Crystal  Space group  observed  Theory  Remark  Cell volume per atom [Å³/atom]
rhombohedral ordered Ba₀.₁₂₅Ca₀.₃₇₅Sr₀.₅Cd  R3m  -  PBEsol  -  34
monoclinic ScSe₂Y  Cm  -  AM05  -  22
full-Heusler Pd₂ScSn  -  volume 17.19 Å³/atom (diffraction)  PBEsol  -  17
orthorhombic CoGeTi₂  Pmc2₁  -  PBEsol  -  14
scheelite lutetium orthovanadate  -  LuVO4 (I41/amd): volume 12.80 Å³/atom (298 K, diffraction)  CHGNet 0.3.0+D3(BJ) (machine-learned potential)  -  11
tetragonal ordered Zr₀.₅Ti₀.₅Ni₂Al  P4/mmm  -  PBEsol  -  13
Hf3Ti2W  Cmmm  -  WC  -  19
tetragonal AlBaGaTe₄  P4/nbm  -  r2SCAN  -  36
orthorhombic HfRuSi  Pnma  -  r²SCAN+D3(BJ)-ATM  -  16
triclinic ordered Al₁.₅Ga₀.₅Te₅  P1  -  rVV10  doubtful: it relaxed to a cell whose proportions differ from the given one's by over 8%  33
hexagonal Al₂CaPt₃  P6/mmm  -  LDA  -  17
orthorhombic SbScTe  Pnma  -  r2SCAN  -  26
monoclinic GeO₈Sc₄  C2/m  -  SevenNet-l3i5+D3(BJ) (machine-learned potential)  -  12
tetragonal Co₂GaZn₂  P4/mbm  -  PET-OMat-S (machine-learned potential)  -  13
monoclinic GaNi₄SbZr₂  C2/m  -  r²SCAN+rVV10  -  15
rhombohedral AgTe₆Ti₃  R3̄  -  PET-OMAD-S (machine-learned potential)  -  25
tetragonal Ba₂BrInO₃  P4/nmm  -  PET-OMat-S+D3(BJ) (machine-learned potential)  -  20
orthorhombic ordered Si₁.₅Ge₀.₅C  Cmc2₁  -  HSE06  -  13
NiPtS2  I4122  -  PET-OMat-S (machine-learned potential)  -  17
tetragonal Bi₅In₂Ni₄Sn  P4̄2m  -  r2SCAN  -  23
hexagonal AsC₂SeZr₄  P6̄m2  -  HSE06  -  16
tetragonal ordered Mg₀.₅Cd₀.₂₅Hg₀.₂₅Se  I4̄  -  PET-OMAD-S (machine-learned potential)  -  27
cubic AgAl₂Ni  Fm3̄m  -  HSE06  -  14
MgAgLa4HgSn  Pmmm  -  HSE06  -  30
tetragonal PdSbSr  I4₁md  -  PBEsol  -  26
ZrMn2P2  I4/mmm  -  PBEsol  -  13
pseudo-scheelite CsIO₄  -  volume 21.20 Å³/atom (diffraction)  r²SCAN+rVV10  -  20
Sc2Ge  P4/nmm  -  r2SCAN  -  21
monoclinic ordered SrAl₀.₅In₀.₅  Cm  -  r2SCAN  -  39
hexagonal indium  P6₃/m  In (I4/mmm): volume 26.02 Å³/atom (diffraction)  PBEsol  -  27
trigonal In₃NiPd  P3̄m1  -  PBEsol  -  18
triclinic CoIrLa₆  P1̄  -  PBEsol  -  32